First-principles data

formula  space group  system  functional  result  lab value
Bi1 Sb3 Se6  Cm, no. 8  neutral Sb self-interstitial (Sbᵢ), 30-atom cell, from the pure elements  PBE+D3(BJ)  formation energy 2.1 eV  -
Cd1 S1  P6₃/mmc, no. 194  (101̄0) surface, 9.9 Å film  PET-OMAD-S+D3(BJ) (machine-learned potential)  surface energy 0.9 J/m²  -
Mo1 Nb1  Cmmm, no. 65  -  GGA-PBEsol  lattice constant a 3.194 Å; lattice constant b 4.542 Å; lattice constant c 4.485 Å; density 9.642 g/cm³; mean distance to the nearest neighbour 2.753 Å; shortest distance between two atoms 2.753 Å  -
Ga1 O4 P1  I4̄, no. 82  (100) surface, 7.4 Å film  GGA-PBE  calculated band gap 3.2 eV  bulk Ga1 O4 P1 (P3121): band gap 7.1 eV